First-principles data

hybrid DFT (HSE06) run on AgSbS (space group Pnma) finished: calculated minimum direct band gap = 0.88 eV
DFT (r2SCAN) run on chromium metal(1 0 0) slab (space group Pm-3n), spin polarisation off finished: work function = 4.58 eV; vs experiment: Cr (Im-3m): work function 4.46 eV (single crystal, (100) face)
DFT (r2SCAN) run on AgSb2 (space group C2/c) finished: ρ = 6.98 g/cm3, signed distance to the hull of all other phases (positive above) = 61 meV/atom, cohesive energy (E_coh) = 2.59 eV atom⁻¹, total density of states (TDOS) at E_F = 0.31 per eV per atom
DD-r2SCANH with spin-orbit coupling run on SrY2Se4 (space group Pnma) finished: calculated band gap E_g = 2.60 eV
the study of adsorption in HSE06+D4 (starting from r2SCAN's structures) run on Ga3AlP4(1 0 0) slab (space group P-43m) finished: adsorption energy E_ads of CO calculated using HSE06 with the D4 dispersion correction = -0.27 eV
r2SCAN+U run on nickel(II) arsenate (space group Cmce) finished: elongation of the equilibrium morphology = 1.016, Wulff shape flatness = 1.06, area fraction of the dominant facet family in the Wulff shape = 29 %, average surface energy of the equilibrium crystal shape = 1.19 J m⁻², E_form (5 nm NP) = -1.317 eV atom⁻¹, sphericity Ψ of the equilibrium particle shape = 0.96
DFT (r2SCAN) run on CuAsSe(0 1 1) slab (space group Pnma) finished: E_surf = 0.40 J m⁻²
r2SCAN+rVV10 run on Sc4TaN5 (space group P6_3/mmc) finished: ρ = 6.51 g/cm3, signed distance to the hull of all other phases (positive above) = 9 meV/atom, cohesive energy (E_coh) = 7.05 eV atom⁻¹, total density of states (TDOS) at E_F = 0.06 per eV per atom
HSEsol run on In15RhTe8S16 (space group Cm) finished: calculated band gap E_g = 1.27 eV
DFT (r2SCAN) run on Zr2Ta2C3 (space group C2/m), (31-1) surface finished: work function = 3.79 eV
hybrid DFT (HSE06) run on CsBiCdTe3 (space group Cmcm) finished: calculated band gap E_g = 1.31 eV
r2SCAN+rVV10 run on CsEuAsS3 (space group P21/c) finished: V/N = 27.7 Å³ per atom; vs experiment: volume 27.98 Å³/atom (100 K, diffraction)
r2SCAN+rVV10 run on TaSe2 (space group P-6m2) finished: ρ = 8.42 g/cm3, signed distance to the hull of all other phases (positive above) = -68 meV/atom, total density of states (TDOS) at E_F = 0.45 per eV per atom; vs experiment: density 8.665 g/cm³ (4Ha)
DFT (r2SCAN) run on perovskite CaTcO3 finished: magnetic moment = 0.00 μ_B/atom
DFT (r2SCAN) run on Heusler Rh2HfAl finished: V/N = 15.3 Å³ per atom
DFT (r2SCAN) run on ScIn7Si8O28(1 1 -2) slab (space group C2) finished: E_surf = 1.35 J m⁻²
DFT (r2SCAN) run on cubic cadmium peroxide finished: E_f = -0.67 eV atom⁻¹
r2SCAN+rVV10 run on Fe2VSe3 (space group P2_1/m) finished: ρ = 5.48 g/cm3, signed distance to the hull of all other phases (positive above) = 41 meV/atom, cohesive energy (E_coh) = 4.40 eV atom⁻¹
r2SCAN+U+rVV10 run on Ti4TaO8 (space group C2/m) finished: largest atomic magnetic moment = 1.17 μB, magnetic polarization J = 0.07 T
DFT (r2SCAN) run on potassium diuranate (space group P2_1/c) finished: V/N = 16.8 Å³ per atom; vs experiment: K2U2O7 (P21): volume 15.93 Å³/atom (diffraction)
r2SCAN+U+rVV10 run on ZrMoO4(2 1 3) slab (space group I4_1/amd) finished: E_surf = 1.57 J m⁻²
r2SCANh run on MgGeP2 (space group I-42d) finished: magnetic moment = 0.00 μ_B/atom
DFT (r2SCAN) run on Mg3CdS4(1 1 0) slab (space group P-43m) finished: CBM depth below vacuum (semi-local functional) = 3.43 eV, semilocal ionisation potential IP = E_vac − E_V = 6.72 eV
r2SCAN+rVV10 run on Ca3MgTe4 (space group Cmmm) finished: calculated band gap E_g = 2.01 eV